DFT results

DFT (PBE) predicts that CsPt2 (Fd-3m, No. 227) has a V/N of 22.4 Å³ per atom. r2SCAN+U gives BaCo2(PO4)2·H2O (C2) a V/N of 11.8 Å³ per atom. PBE+U predicts that Ni7O8 (P4/mmm, No. 123) has a V/N of 10.0 Å³ per atom. HSEsol predicts that Rb2PdI6 (I4/m) has a V/N of 38.0 Å³ per atom. Experiment gives Rb2PdI6 (Fm-3m) a volume of 38.87 Å³/atom (diffraction). DFT (r2SCAN) predicts that Fe2Ga2SiN5 (C2, No. 5) has a V/N of 10.9 Å³ per atom. DFT (r2SCAN) gives ZrMn2FeIr4 (I4/mmm, No. 139) a V/N of 14.9 Å³ per atom. r2SCAN+U gives Cr3Th2O13 (R32) a V/N of 19.7 Å³ per atom. DFT (r2SCAN) gives Ag2AuTl2In4 (I4/mmm, No. 139) a V/N of 25.0 Å³ per atom.